Simulation summary

Q: What does GGA-PBEsol give for Ag<sub>2</sub>AlLi (Fm-3m, no. 225)?
A: The volume is 15.2 Å³/atom.
Experiment gives it a volume of 15.74 Å³/atom (diffraction).

Task: estimate the r²SCAN result for LiRhSbSc (F-43m, no. 216).
Answer: volume 16.5 Å³/atom

Q: What does GGA-PBEsol give for MnNi (P-6m2, no. 187) (remark: not the ground state; doubtful)?
A: The density of states within about 0.2 eV of the Fermi level is 1.527 states/eV per atom and the mean Fermi velocity is 2.686 10⁵ m/s.

Q: What does GGA-PBEsol give for LuNbO4 (P2/c)?
A: The highest zone-centre vibration of the computed cell is 794.1 cm⁻¹.

Q: What does r²SCAN give for GdOSn (C2/m, no. 12)?
A: The energy of formation is -2.19 eV/atom.

Q: What does r²SCAN give for AsIn<sub>4</sub>NP<sub>2</sub> (Pm, no. 6) (remark: without LO-TO splitting)?
A: The top optical phonon is 490 cm-1.

Q: What does GGA-PBEsol give for Cs3RbTe2 (P-4m2)?
A: The volume is 55.2 Å³/atom.

Task: estimate the r²SCAN result for AgAu<sub>4</sub>Ba<sub>2</sub>Cd<sub>2</sub>Zn (C222, no. 21) (remark: doubtful).
Answer: energy of mixing from BaCdAu2Ag and BaCdAu2Zn in the I-4m2 structure -13.36 meV/atom